## ScTiP2 (space group R-3m)
MACE-MPA-0 (machine-learned potential) results
shear modulus (Hill average): 94.66 GPa
Young's modulus (Hill average): 225.8 GPa
elastic constant C11: 230.5 GPa
elastic constant C12: 46.09 GPa
elastic constant C13: 78.95 GPa
elastic constant C33: 235.9 GPa

## zirconium zinc silicide (Zr3Zn4Si2) (space group P-62m, hexagonal)
DFT-HSE06 results
lowest optical phonon at the zone centre (negative if imaginary): 99.53 cm⁻¹

## Si9C7 (space group P3m1, trigonal), at a pressure of 2 GPa
MN15-L results
density of states within about 0.4 eV of the Fermi level: 0.167 states/eV per atom

## yttrium cobalt telluride (Y3CoTe) (space group P2_1/m, monoclinic), applied [010]–[100] shear of +4.5%
DFT-r2SCAN results
mean distance to the nearest neighbour: 2.826 Å
shortest distance from Te to its first shell of neighbours: 3.123 Å
longest distance from Te to its first shell of neighbours: 3.381 Å

## Ni3In intermetallic (space group P6_3/mmc, hexagonal)
mBEEF results
density of states within about 0.2 eV of the Fermi level: 0.668 states/eV per atom
spin polarisation near the Fermi level: -39.01 %
largest spin moment on one atom: 0.441 μB

## As4SO7 (space group P-1, triclinic)
rev-vdW-DF2 results
mean electron effective mass: 1.13 m_e

## barium silver oxide (BaAg2O2) (space group I4_1/amd, tetragonal)
DFT-PBEsol results
hole mass (harmonic mean over directions): 0.563 m_e

## Cu2LiSbS4 (space group I-42m, tetragonal)
PET-MAD-S 1.6 (machine-learned potential) results
elastic constant C44: 32.92 GPa
Poisson's ratio (Hill average): 0.318
longitudinal speed of sound in a polycrystal: 4.709 km/s
transverse speed of sound in a polycrystal: 2.431 km/s
elastic Debye temperature: 297.9 K

## kesterite-type SnHgCu2Se4
PBEsol+D3(BJ) results
volume: 24.1 Å³/atom
lab value: SnHgCu2Se4 (I-42m): volume = 24.25 Å³/atom (diffraction)

## iron carbide (Fe2C) (space group I4/mcm, tetragonal), at a pressure of 4 GPa
PET-OMat-S (machine-learned potential) results
volume: 8.6 Å³/atom

## nickel germanide (NiGe) (space group P2_13, cubic)
DFT-r2SCAN results
formation energy: -0.10 eV/atom

## barium copper bismuth arsenide (Ba2Cu2BiAs) (space group P-6m2, hexagonal), P-6m2-ordered, unlike-pair fraction 50%
DFT-r2SCAN results
density: 6.780 g/cm³
mean distance to the nearest neighbour: 2.840 Å
lattice constant a: 9.060 Å
lattice constant c: 9.449 Å

## Ba2FeNbO6 (space group P4/mmm), started as Cm
LAK results
remark: doubtful: it includes the strain energy of another functional's geometry
energy relative to the P4/mmm structure: -0.01 meV/atom

## GeO2 (space group P2_1/c, monoclinic), using the TiO2 cell parameters
G0W0+BSE results
refractive index at 589 nm with excitons: 2.080
lab value: unstrained GeO2 (amorphous): refractive index = 1.607 (at 589 nm)

## CS2 (space group Cmce, orthorhombic), at a pressure of 2 GPa
HSE06+BSE results
median energy of the optical transitions: 6.938 eV

## AlCo2Cu4 intermetallic (space group P1, triclinic)
MACE-MPA-0 (machine-learned potential) results
lowest optical phonon at the zone centre (negative if imaginary): 126.5 cm⁻¹

## Pb3MgO (space group Pm-3m)
HSEsol+SOC results
remark: without LO-TO splitting
highest zone-center phonon frequency: 106 cm-1

## Ca2GeSb2 (space group Cmc2_1, orthorhombic)
DFT-HSE06 results
formation energy: -0.70 eV/atom

## ordered Ga0.75Al0.25P0.625Sb0.375 (space group R3m, rhombohedral), -1.6% (11-20) biaxial strain
DFT-r2SCAN results
energy relative to the unstrained cell: 5.878 meV/atom
mean in-plane stress, positive in tension: -2.500 GPa

## Ti3NbSi2 (space group Cmcm)
DFT-r2SCAN results
formation energy: -0.72 eV/atom

## CoIr3 (space group Pm-3m), -1.2% biaxial strain in the (001) plane
vdW-DF-C09 results
volume: 13.1 Å³/atom

## NbRu5CoAl5 intermetallic (space group I-4m2, tetragonal), at a pressure of 12 GPa
DFT-r2SCAN results
change in volume: -4.749 %

## C3H5I5NNb (space group Pna2_1, orthorhombic)
r2SCAN+D3(BJ) results
formation energy: -0.40 eV/atom

## Sc5RhAu4 intermetallic (space group P4/mmm, tetragonal), using the Sc5RhPd4 cell parameters
DFT-r2SCAN results
mean distance to the nearest neighbour: 2.832 Å
mean distance from the Au site to its 8 nearest neighbours: 2.859 Å